Formula; Symmetry; System; Theory; Remark; Result; lab value
chalcopyrite CuInSe2; I-42d; (110) surface, 8.2 Å film; PBEsol; -; electron affinity (EA) 4.39 eV; CuInSe2 (I-42d): electron affinity = 4.58 eV
SnGe2O6(001); C2/c; 5.3 Å thick layer; HSE06@PBE; -; electron affinity (EA) 5.42 eV; -
niobium tungsten sulfide (NbW3S8); Pmm2; neutral S vacancy (site 3 of 4), calculated in a cell of 24 atoms; r²SCAN+D3(BJ); -; "average outward movement of the atoms coordinating the defect site -0.087 angstrom; maximum atomic displacement in the host lattice 0.140 angstrom"; -
magnesium zinc cadmium fluoride (MgZnCd2F8); Immm; -; PBEsol; -; mean bond length at the Zn site for 6-fold coordination 2.060 angstrom; -
Li4Zn4As3P; P-43m; -; LDA; -; average electron effective mass 0.08 m₀; -
Nb-Al-Ga compound Nb6AlGa; Pm-3; neutral Al vacancy, calculated in a cell of 32 atoms; AM05; -; DOS within ~0.4 eV of EF 1.296 states/eV per atom; -
SiGe; Imm2; (010) surface, 12.9 Å film, hydrogen-capped; PBE; -; ionisation energy 4.37 eV; -
Ta2AsP(010); Imm2; 6.7 Å thick layer; r2SCAN; -; work function φ 4.82 eV; -
Li-Zn compound LiZn; Pm-3m; (110) surface plane, 4.3 Å thick layer; PBE+D3(BJ); doubtful: it includes the strain energy of another functional's geometry; surface energy per unit area 0.96 J m-2; -
CuPt-ordered InGaSb2; R3m; (11-20) surface, 8.9 Å film; PBE; -; calculated smallest valence-to-conduction band gap at the same k-point 0.895 eV; bulk Ga0.5In0.5Sb (alloy, F-43m): band gap = 0.34 eV
beta-MoTe2; -; freestanding sheet, 1 layer thick; PBE+rVV10L; -; DOS within ~0.2 eV of EF 0.260 states/eV per atom; -
yttrium scandium indium nitride (Y2ScIn3N6); C2; -; PBEsol; -; "a-axis length 5.794 angstrom; b lattice parameter 9.857 angstrom; lattice parameter c 5.793 angstrom; β (conventional cell) 110.0 °"; -
WS2; Cm; -; PBE+D3(BJ); doubtful; "⟨ε∞⟩ 11.79; n∞ (orientational average) 3.434"; "WS2 (3R, R3m): electronic permittivity = 6.8 (along c, from reflectance at 0.83 um, at liquid-nitrogen temperature); WS2 (layered, uniaxial, P63/mmc): refractive index = 2.44 (at 1550 nm, along c, spectroscopic ellipsometry)"
sodium bismuth tin oxide (NaBiSn2O6); R3; -; PBE; -; "calculated widest gap in the density of states around EF 2.050 eV; calculated HOMO-LUMO gap 2.050 eV"; -
Sn3CSi12; P3m1; -; GFN1-xTB (tight binding); -; energy of mixing ΔE_mix (reference states: SnSi3 and CSi3, both in space group P3m1) -43.45 meV atom⁻¹; -
TiSn2S6; C2/m; sheet, 2 layers; r²SCAN+D3(BJ); -; cleavage energy Ecl 0.32 J m-2; -
thiospinel CuTi2S4; Fd-3m; Cl dopant on a S site, 12.5% Cl doping; r2SCAN; doubtful; DOS within ~0.4 eV of EF 0.602 states/eV per atom; -
hcp Ir(11-20); -; 5.5 Å thick layer; PBE; -; DOS within ~0.2 eV of EF 1.684 states/eV per atom; -
Co-Pd compound CoPd; R-3m; -; PBEsol; -; "DOS within ~0.2 eV of EF 1.098 states/eV per atom; mean Fermi speed 3.564 10⁵ m/s; degree of spin polarisation around EF -74.06 %; largest single-site spin moment (m_max) 1.982 μB"; Co0.5Pd0.5 (alloy, Fm-3m): ordered moment = 1.97 μB (for Co, magnetic diffuse neutron scattering)
Ta2WCN2; Amm2; (010) surface, 4.4 Å film; PBEsol; -; "nearest-neighbor distance averaged over all atoms 2.107 angstrom; geometric slab thickness excluding atomic radii 2.745 angstrom; minimum interatomic distance 2.080 angstrom"; -
indium aluminum phosphide (InAlP2); P3m1; (11-20) surface plane, 6.0 Å thick layer; PBE; -; electron affinity (EA) 4.43 eV; -
Ru2Pt2NiAl5; P4mm; -; PBE; -; volume per atom 13.7 A^3/atom; -
SnSb2Se2Te2; R3m; sheet, 1 layer; PBE+D3(BJ); -; cleavage energy Ecl 0.48 J m-2; -
indium phosphide (InP); -; (110) thin film, thickness: approx. 10 Å; HSE06@PBE; -; ionisation energy 5.56 eV; -